First-principles data

GGA-PBE gives NaLiCu₂O₄ (#2) (+1% biaxial strain in the (010) plane) (remark: doubtful: the k-points may have missed a band edge, or a crossing of bands) a calculated E_g of 0.3 eV.

Experiment gives unstrained Nb2AlC (P63/mmc) a shear modulus of 117 GPa and a Young's modulus of 286 GPa (polycrystal, ultrasonic speeds of sound). PET-OMat-S (machine-learned potential) predicts that Nb₂AlC MAX phase (#194) (on the lattice of Nb2GaC) has a Hill shear modulus of 106.4 GPa, an isotropic Young's modulus in the Voigt–Reuss–Hill (VRH) scheme of 263.3 GPa, a stiffness matrix element C11 of 282.7 GPa, a stiffness matrix element C12 of 76.95 GPa, a stiffness matrix element C13 of 123.8 GPa and a stiffness matrix element C33 of 298.3 GPa.

GGA-PBE gives In₂GaAlN₄ (#40) a total energy with respect to the I4̄-ordered phase of 27.52 meV per atom.

When SiO2 (P41212) is measured, the C44 is 67.2 GPa (Brillouin scattering). SevenNet-l3i5 (machine-learned potential) gives low cristobalite (SiO₂) a stiffness matrix element C44 of 71.74 GPa.

SevenNet-l3i5 (machine-learned potential) gives Mg2Sn3O8 (P63mc) an E_f of -1.9 eV atom⁻¹.

Experiment gives unstrained NbCoSn (F-43m) a volume of 17.53 Å³/atom (diffraction). PET-OMat-S+D3(BJ) (machine-learned potential) gives NbCoSn (F-43m) (+0.75% biaxial strain in the (001) plane) a cell volume per atom of 17 Å³/atom.

In the lab, unstrained CuGaSe2 (chalcopyrite, I-42d) shows a band gap of 1.7 eV (direct). PBE+rVV10L predicts that chalcopyrite CuGaSe₂ (-0.5% uniaxial strain along [110]) has a calculated E_g (direct) of 0.198 eV.

GGA-PBE gives Zn5Se2Te3 (R3m) a m_e* of 0.08 m_0.

GFN1-xTB (tight binding) predicts that NbWS₄ (#187) (+1% biaxial strain in the (0001) plane) has a cell volume per atom of 17 Å³/atom.

GGA-PBEsol predicts that Sc₂FeO₃S (#187) (spins ferromagnetic) has a cell volume per atom of 14 Å³/atom.

In the lab, unstrained NiCl2 (R-3m) shows an ordered moment of 2.11 μB (for Ni). DFT-LDA gives CdCl2-type NiCl₂ (#166) (-2% biaxial strain in the (0001) plane) a maximum spin magnetic moment on a single atom of 1.344 Bohr magnetons, an E_strained − E_unstrained of 6.631 meV per atom and a mean in-plane stress σ_∥ (positive = tensile) of -3.009 GPa.

PBE+U predicts that LiNiGeO₄ (#63) has a magnetic moment of 0.3 μB/atom.